First-principles data

Li₂MgCl₄ (Cmmm), Ca-on-Mg substitution, 1-in-4 replacement
functional: PBEsol
substitution energy: -1.22 eV

rock-salt indium monoselenide, (001) face, 11.6 Å thin film
functional: TASK
remark: doubtful
work function: 4.02 eV
experimental value: InSe (R3m): work function 4.5 eV ((001) face, XPS secondary-electron cutoff)

IrAgBi₂O₈ (P2/m), Se-on-Bi substitution, 1-in-4 replacement
functional: PBEsol
density of states within about 0.4 eV of the Fermi level: 0.480 states/eV per atom

TiRhAs, thin film exposing the (110) face, roughly 8 angstroms thick, using the ordered phase's crystallographic axes, outermost arsenic atoms replaced by phosphorus
functional: HSE06
theoretical band gap: 0.56 eV

zinc silicate-V, Bi-on-Si substitution, 1-in-4 replacement
functional: HSE06
substitution energy: 7.26 eV

ordered Hg₀.₅Zn₀.₅S₀.₅Se₀.₅ (Cm), Te-on-S substitution (next to 1 Hg and 3 Zn), 1-in-9 replacement
functional: r2SCAN+SOC
remark: doubtful: it includes the strain energy of another functional's geometry
substitution energy: 0.39 eV

SrCa₂Ir (Cmcm)
functional: PBEsol
density of states within about 0.2 eV of the Fermi level: 0.549 states/eV per atom
shear modulus (Hill average): 16.58 GPa
Young's modulus (Hill average): 41.84 GPa
Poisson's ratio (Hill average): 0.262
longitudinal speed of sound in a polycrystal: 3.197 km/s
transverse speed of sound in a polycrystal: 1.816 km/s

Ba₃Y₂O₆ (I4/mmm), (101) face, 4.3 Å thin film
functional: HSE06
ionization energy: 4.68 eV

RbCl2F (P4/mmm), neutral Li interstitial, 32-atom cell
functional: HSE06
largest shift of a host atom: 2.133 Å

Rb₂InBiBr₆ (R3), Sr-on-Rb substitution (site 1 of 2), 1-in-6 replacement
functional: LAK
net spin moment of the cell: 1 μB
largest spin moment on one atom: 0.579 μB

LaYGa₂Al₂ (P-3m1)
functional: PET-MAD-S 1.6 (machine-learned potential)
lowest optical phonon at the zone centre (negative if imaginary): 68.19 cm⁻¹

W2B (I4/mcm)
functional: revTPSS
density of states within about 0.4 eV of the Fermi level: 0.543 states/eV per atom

NdSeF (P4/nmm), (100) surface, 8.0 Å film
functional: PBEsol
ionization energy: 5.05 eV

MgY2S3 (P-3m1), neutral S vacancy (next to 3 Mg and 3 Y), 24-atom cell, from the pure elements
functional: PBEsol
defect formation energy: 4.18 eV

InGa₃Al₂N₆ (R3)
functional: r²SCAN
lattice constant a: 5.579 Å
lattice constant c: 15.60 Å
density: 5.473 g/cm³
mean distance to the nearest neighbour: 1.928 Å
mean distance from Al to its 4 nearest neighbours: 1.893 Å

Zn5SeTe4 (I-4m2), (100) surface, 4.2 Å film
functional: PBEsol
ionization energy: 5.34 eV

Nb₄AuAlC₂ (P-6m2), (11-20) face, 6.2 Å thin film
functional: HSE06
theoretical band gap: 0.00 eV

Al₄TiGeO₁₀ (Amm2), F-on-O substitution (next to 2 Al and 1 Ti), 1-in-30 replacement
functional: HSE06
lattice constant a: 9.562 Å
lattice constant b: 3.589 Å
lattice constant c: 9.339 Å
mean distance from the doped site to its 3 nearest neighbours: 1.990 Å
change in volume per atom: 0.569 %

Au₅Ag₄Zn (P4/mmm), (101) face, 11.4 Å thin film
functional: PBEsol
remark: doubtful
density of states within about 0.2 eV of the Fermi level: 0.320 states/eV per atom

ordered W₁.₅Mo₀.₅CuAl₅ (P4/mmm)
functional: PBEsol
density of states within about 0.4 eV of the Fermi level: 0.180 states/eV per atom

TaNbWMo (F-43m), (110) surface, 6.8 Å film
functional: PBEsol
work function: 4.76 eV

K2NiF4-type dicalcium silicate (I4/mmm), (001) face, 17.4 Å thin film
functional: LDA
remark: doubtful: it includes the strain energy of another functional's geometry
surface energy: 1.00 J/m2

AgGa₂AsSe₂ (I-4m2)
functional: MACE-MPA-0 (machine-learned potential)
energy of formation: -0.40 eV/atom

Co₄Pd₂Ni (R3m)
functional: LDA
net moment: 1.14 μB/atom